BaB6O10 (#198) by HSE => calculated E_g^dir 7.12 eV
CuInHfS3 (Cmcm) by HSE => calculated E_g^dir 1.51 eV, calculated electronic band gap E_g with SOC included 1.47 eV
Co3AlO6 (#146) by HSE => calculated E_g^dir 3.94 eV
RbCuZrS3 (#63) by HSE => calculated E_g^dir 1.50 eV, calculated electronic band gap E_g with SOC included 1.50 eV; vs experiment: band gap = 1.44 eV (diffuse reflectance)
Ba3Si2Po6 (#167) by r²SCAN => calculated E_g^dir 1.77 eV, calculated electronic band gap E_g with SOC included 1.36 eV
GaZr2TaO8 (#82) by HSE => calculated E_g^dir 5.28 eV
BaPbS2 (#141) by HSE => calculated E_g^dir 2.43 eV
CuAlI4 (#23) by HSE => calculated E_g^dir 4.23 eV, calculated electronic band gap E_g with SOC included 3.97 eV, volumetric mass density 3.53 g/cm3, ΔE vs. competing phases -27 meV/atom